Calculated properties

Task: estimate the DFT-LDA result for BiTaTe4 [P-6m2] (-2.25% uniaxial strain along [11-20]).
Answer: density of states within about 0.2 eV of the Fermi level 0.867 states/eV per atom

Q: What does DFT (PBE) give for HfTi2V2N5 [R3m] (on the lattice of HfTi2Nb2N5) (remark: doubtful)?
A: The density of states within about 0.2 eV of the Fermi level is 0.669 states/eV per atom, the spin polarisation near the Fermi level is 20.27 % and the largest spin moment on one atom is 0.678 μB.

Q: What does DFT-LDA give for NaTaSO2 [P4/mmm]?
A: The volume is 14.9 Å³ per atom.

Task: estimate the rev-vdW-DF2 result for Ga3B3N5P [P3m1].
Answer: density of states within about 0.4 eV of the Fermi level 0.129 states/eV per atom

Task: estimate the DFT (PBEsol) result for Ag2TaNbO6 [R3] ((0001) in-plane biaxial strain of +1%).
Answer: volume 12.1 Å³ per atom

Task: estimate the DFT (PBEsol) result for NiPt [Pm-3m].
Answer: density of states within about 0.2 eV of the Fermi level 1.667 states/eV per atom

Task: estimate the AM05 result for scandium orthotantalate [I-4m2] (under uniaxial strain of -3% in the [100] direction).
Answer: theoretical band gap 2.74 eV

Q: What does HSE06@PBE give for PbCdSe2 [Cm] (cell parameters taken from PbZnSe2)?
A: The theoretical band gap is 0.45 eV.

Task: estimate the DFT-LDA result for Ga5AlP6 [P3m1] (+1% uniaxial strain along [1-100]).
Answer: theoretical smallest direct gap 1.144 eV

Q: What does GW (G₀W₀@LDA) give for PbO [Pmn21]?
A: The theoretical band gap is 2.47 eV.
Experiment gives PbO (phase not stated) a band gap of 2.8 eV.

Q: What does DFT (PBE) give for NiAs-type titanium monosulphide?
A: The volume is 14.9 Å³ per atom.
In the lab, TiS (P63/mmc) shows a volume of 15.18 Å³/atom (diffraction).

Task: estimate the PW91 result for LuAuSn [F-43m] (+1.6% uniaxial strain along [001], other dimensions held).
Answer: density of states within about 0.2 eV of the Fermi level 0.081 states/eV per atom

Task: estimate the DFT-LDA result for KTlTeCl6 [P42/mmc].
Answer: volume 25.9 Å³ per atom

Task: estimate the PET-OMAD-S (machine-learned potential) result for Ni2Cu3Al3 [C2/m] ((010) in-plane biaxial strain of +3%).
Answer: volume 12.7 Å³ per atom

Q: What does DFT (PBEsol) give for a 2D sheet of titanium disulphide (cell parameters taken from ZrS2)?
A: The lowest optical phonon at the zone centre (negative if imaginary) is -62.15 cm⁻¹.

Q: What does DFT (PBEsol) give for Hf2ZrTiO8 [Pmm2]?
A: The lattice constant a is 3.525 Å, the lattice constant b is 3.530 Å, the lattice constant c is 10.27 Å, the density is 8.109 g/cm³ and the mean distance to the nearest neighbour is 2.028 Å.